Computed values

We ran DFT (r2SCAN) on ZrTi3Co2Ge2 (Pm) and found that its enthalpy of formation is -0.5 eV atom⁻¹.
When CsHgBr3 (Pm-3m) is calculated with DFT (r2SCAN), the enthalpy of formation is -1.3 eV atom⁻¹.
When Ti5In2 (C2/m) is calculated with DFT (r2SCAN), the enthalpy of formation is -0.2 eV atom⁻¹.
We ran DFT (LDA) on SrO4 (P2/m) (remark: doubtful: it includes the strain energy of another functional's geometry) and found that its enthalpy of formation is -1.3 eV atom⁻¹.
When Li₄BaP₂ (Cmmm) is calculated with rev-vdW-DF2, the enthalpy of formation is -0.7 eV atom⁻¹.
When Hg₅Cd₂S₇ (R3m) is calculated with MS1 (remark: doubtful: it includes the strain energy of another functional's geometry), the enthalpy of formation is -0.3 eV atom⁻¹.
We ran DFT-PBEsol on AlGa₆PSb₆ (Imm2) and found that its enthalpy of formation is -0.2 eV atom⁻¹.
We ran mBEEF on Al₃CoNi₂ (P3m1) and found that its enthalpy of formation is -0.3 eV atom⁻¹.
When AlB₂N₂As (Imm2) is calculated with hybrid DFT (HSE06) (remark: doubtful: it includes the strain energy of another functional's geometry), the enthalpy of formation is -0.5 eV atom⁻¹.
When Sc₈Te₃Se (Amm2) is calculated with MACE-MPA-0 (machine-learned potential), the enthalpy of formation is -0.8 eV atom⁻¹.
When NaTaO3 (Fd-3m) is calculated with DFT-PBEsol, the enthalpy of formation is -2.6 eV atom⁻¹. In the lab, NaTaO3 (orthorhombic perovskite, Pnma) shows a formation enthalpy of -1378 kJ/mol, or -2.856 eV/atom (powder, 298 K, oxide melt solution calorimetry with thermochemical cycle).
We ran vdW-DF-cx on CuLa₂Si₂ (C2/m) (remark: doubtful: it includes the strain energy of another functional's geometry) and found that its enthalpy of formation is -0.6 eV atom⁻¹.